DFT results

r²SCAN+U predicts that F2 V1 (Pmn2_1, no. 31) has a V/N of 12.7 Å³/atom. Measurements on F2 V1 (P42/mnm) find a volume of 12.44 Å³/atom (diffraction).

ensemble Monte Carlo (on r²SCAN's valleys corrected by HSE06) predicts that Be2 Se1 Te1 (I-42d, no. 122) (bands: hse06, direction: fastest, kelvin: 300, field: 100, length: 50) has a peak drift velocity vp of electrons of 1.50 10⁷ cm/s, a field strength at which the electron drift velocity rises to 90% of its maximum of 99 kV/cm, a (v_peak − vd(2E_peak))/v_peak for electrons of 10 %, an electron drift velocity at 100 kV/cm of 1.36 10⁷ cm/s, an average energy per electron in an electric field of 100 kV/cm of 0.099 eV and an average electron transit velocity for the first 50 nm traveled in a 100 kV/cm field of 1.31 10⁷ cm/s.

r²SCAN predicts that the (010) surface of CoNiPt (Ama2) has a specific surface energy of 1.89 J/m2.

HSE06 predicts that Al4 O8 Si1 (C2/m, no. 12) has a lattice contribution to the a-axis thermal conductivity at 300 K (HSE06 + BTE) of 17.25 W m⁻¹ K⁻¹, a lattice thermal conductivity κb at 300 K from HSE06 BTE calculations of 42.67 W m⁻¹ K⁻¹, a lattice part of the thermal conductivity parallel to c at 300 K (Boltzmann transport theory, HSE06 hybrid DFT) of 22.50 W m⁻¹ K⁻¹, a phonon mean free path at which the normalized cumulative κL reaches 0.5 (BTE with HSE06, T = 300 K) of 49.3 nm, a mean lattice contribution to the thermal conductivity at 300 K with all elements monoisotopic (Boltzmann equation, HSE06) of 28.28 W m⁻¹ K⁻¹ and a τ_4ph⁻¹/τ_tot⁻¹ for heat-carrying phonons at T = 300 K (HSE06, Boltzmann equation) of 3.4 %.

r²SCAN gives B4 Fe1 Mn2 (Immm, no. 71) a density of 6.04 g/cm^3, a ΔE vs. competing phases of 87 meV/atom, a cohesive energy of 5.39 eV per atom and a N(EF) of 0.34 per eV per atom.

r²SCAN gives Co4Ni3Pt (P4/mmm) a ΔEf of -0.04 eV per atom.

r²SCAN predicts that C2 Sc1 V1 (Pnma, no. 62) has a ΔEf of -0.56 eV per atom.

r²SCAN gives F6 Mg1 Si1 (P312, no. 149) a ΔEf of -3.58 eV per atom.

r²SCAN predicts that Al2 N4 Si1 Zn1 (I-4, no. 82) has a V/N of 10.3 Å³/atom.

r²SCAN gives a (210)-oriented surface of B1 Be1 Ru1 Y1 (Pna2_1, no. 33) (remark: may be polar) a specific surface energy of 2.17 J/m2.

r²SCAN+rVV10 gives the (0001) surface of NaLaCd2Te2S2 (R-3m) an ionization energy of 3.40 eV.

r²SCAN+rVV10 predicts that F2 H5 Mg4 N1 O8 (P1, no. 1) has a V/N of 11.3 Å³/atom.

r²SCAN+rVV10 gives As1 In1 Sn3 (P-42m, no. 111) a V/N of 32.2 Å³/atom.

r²SCAN+rVV10 gives Cs2MgGeTe4 (C2) a phonon thermal conductivity κph in the direction where it is highest, from the Boltzmann equation with r2SCAN at 300 K of 0.59 W m⁻¹ K⁻¹.

r²SCAN gives Ag2 Te3 (R-3m, no. 166) a density of 7.68 g/cm^3, a ΔE vs. competing phases of 81 meV/atom, a cohesive energy of 2.49 eV per atom and a N(EF) of 0.54 per eV per atom.

r²SCAN predicts that trirutile MgTa2O6 has a ΔEf of -3.15 eV per atom.

r²SCAN predicts that La2 N7 P3 (P-42_1m, no. 113) has a B0 of 185 GPa.

r²SCAN gives Pb1 S3 Sc1 (R-3, no. 148) a V/N of 26.3 Å³/atom.

r²SCAN predicts that Ba2 Pd2 Sr1 (R-3, no. 148) has a magnetic moment of 0.00 Bohr magnetons per atom.

DD-RSH-CAM with spin-orbit coupling predicts that ZnBe2Se3 (Cc) has a theoretical DD-RSH-CAM direct–fundamental gap difference Eg,dir − Eg of 0.43 eV.

r²SCAN predicts that Ca4 Ge1 Si1 (Cmmm, no. 65) has a V/N of 35.5 Å³/atom.

r²SCAN+DMFT at 600 K with no U on the anions gives O5 Ru1 Sr3 (P4/mmm, no. 123) (double counting: following, bands: r2scan, kelvin: 600, wavelength: 633) a paramagnetic gap from the DMFT optics calculation of 0.0 eV, a DMFT-calculated reflectivity R at λ = 633 nm of 10 %, a DMFT-calculated linear absorption coefficient for 633 nm light of 4.1 per μm, a ∫σ_DMFT(ω)dω/∫σ_band(ω)dω for ħω below 0.5 eV of 81 %, a DMFT-calculated solar-weighted absorptance of the optically smooth metal of 72 % and a DMFT-calculated visible light transmission (VLT) through a 10 nm layer of 87 %.

MPB, on r²SCAN with the gap of HSE06 predicts that Mg3TeO6 (Ia-3) has a minimum wavelength for anomalous GVD in a waveguide of 667 nm.

HSE06 gives Zn3Ge2Te5 (Cm) a theoretical bandgap of 1.30 eV.